[PET-OMat-S (machine-learned potential)] Fe1 Nb1 O6 Pb2 (space group Pmm2): frequency of the lowest Γ-point optical mode (negative values denote imaginary frequencies) = 35.36 cm⁻¹
[PBE+U] Li1 Na2 Ni1 O3 (space group P4₂/mnm): magnetic moment per atom = 0.00 μ_B/atom
[GGA-PBE] C6 Hf1 Si5 (space group P3m1): calculated VBM–CBM gap = 1.05 eV
[GGA-PBE] Al5PAs2Sb2 (space group Cm), on the lattice of Ga5PAs2Sb2: directional harmonic mean hole mass ⟨1/mh*⟩⁻¹ = 0.330 m_0
[r²SCAN] C1 K1 P1 Ti2 (space group P4mm), -2.25% biaxial strain in the (110) plane: frequency of the lowest Γ-point optical mode (negative values denote imaginary frequencies) = 88.11 cm⁻¹
[GGA-PBEsol] Co3 Li4 O8 Ta1 (space group R-3m), -3% uniaxial strain along [0001] (remark: doubtful): magnetic moment per atom = 0.62 μ_B/atom
[GGA-PBEsol] cubic germanium monotelluride: bulk modulus K = 53 GPa; vs measured: GeTe (R3m): bulk modulus 35 GPa (synchrotron powder XRD in a diamond anvil cell)
[optB86b-vdW] AlGaN2 (space group P3m1), -0.5% uniaxial strain along [1-100]: directional harmonic mean hole mass ⟨1/mh*⟩⁻¹ = 0.640 m_0, elastic strain energy = 0.273 meV per atom, tension-positive uniaxial stress = -1.510 GPa
[GGA-PBE] α-cesium lead tribromide, +0.75% shear strain between [001] and [110]: directional harmonic mean hole mass ⟨1/mh*⟩⁻¹ = 0.181 m_0, elastic strain energy = 0.035 meV per atom, tangential stress = 0.032 GPa; vs measured: unstrained CsPbBr3 (Pnma): hole mass 0.24 m_e (single crystal, angle-resolved photoelectron spectroscopy)
[LDA] ordered HgS₀.₅Te₀.₅ (space group P-4m2), +1% uniaxial strain along [001]: elastic strain energy = 0.235 meV per atom, tension-positive uniaxial stress = 0.257 GPa
[GGA-PBE] Cd1 Mg2 Pb1 (space group Pmm2), -3% biaxial strain in the (100) plane (remark: doubtful): elastic strain energy = 6.206 meV per atom
[SCAN] anatase-type ZrO2 (space group I41/amd), +3% biaxial strain in the (001) plane, other dimensions held: elastic strain energy = 32.29 meV per atom, ⟨σ∥⟩ (tension positive) = 11.53 GPa
[rev-vdW-DF2] IrS2 (space group P-3m1) (remark: doubtful: it includes the strain energy of another functional's geometry): ΔE relative to Pnma = 119.2 meV per atom
[GGA-PBEsol] alpha-pentatantalum trisilicide, +2.4% biaxial strain in the (001) plane: cell parameter a = 6.662 Å, lattice parameter c = 11.62 Å, mass per unit volume = 12.74 g/cm³, mean nearest-neighbour distance = 2.585 Å, min. Si–1NN distance = 2.456 Å, longest center-to-vertex distance in the Si coordination polyhedron = 2.904 Å; vs measured: unstrained Ta5Si3 (T1, tetragonal, I4/mcm): a = 9.88 Å; unstrained Ta5Si3 (β, Si3W5 type, I4/mcm): density 13.3 g/cm³
[r²SCAN] ordered PbS₀.₅Se₀.₅ (space group P4/mmm), at 2 GPa: V/N = 27.2 Å³ per atom
[HSE06@PBE] ordered In₀.₆₂₅Al₀.₃₇₅N (space group C2/m), C2/m order with 58% unlike pairs: calculated smallest valence-to-conduction band gap at the same k-point = 1.599 eV
[HSE] NiO (space group Fm-3m) (remark: not the ground state; doubtful): magnetic moment per atom = 1.00 μ_B/atom
[GGA-PBEsol] Al1 Ga2 O6 Sc1 (space group R3), -1.5% biaxial strain in the (0001) plane: elastic strain energy = 6.752 meV per atom, ⟨σ∥⟩ (tension positive) = -7.117 GPa
[PBE+D3(BJ)] Pt1 Se4 Zr1 (space group P2/m), +1.12% shear strain between [001] and [010]: elastic strain energy = 0.220 meV per atom, tangential stress = 0.320 GPa
[GGA-PBE] Ge1 Mg1 O6 Sn2 (space group R3): V/N = 12.6 Å³ per atom
[GGA-PBEsol] Ag1 Au1 Hg2 (space group Fm-3m): V/N = 18.9 Å³ per atom
[GGA-PBE] C6 Mn21 Sc2 (space group Fm-3m): E_f = -0.07 eV/atom
[PW91] cubic barium fluoride (space group Fm-3m), -3% biaxial strain in the (110) plane (remark: without LO-TO splitting): highest optical phonon frequency at Γ = 261 cm⁻¹; vs measured: unstrained BaF2 (fluorite, Fm-3m): highest zone-centre phonon 240.9 cm⁻¹ (single crystal, 300 K, Raman spectroscopy)
[HSE] Pt3 S3 Se1 Te2, ultrathin sheet, +2% biaxial strain in its plane: calculated smallest valence-to-conduction band gap at the same k-point = 1.928 eV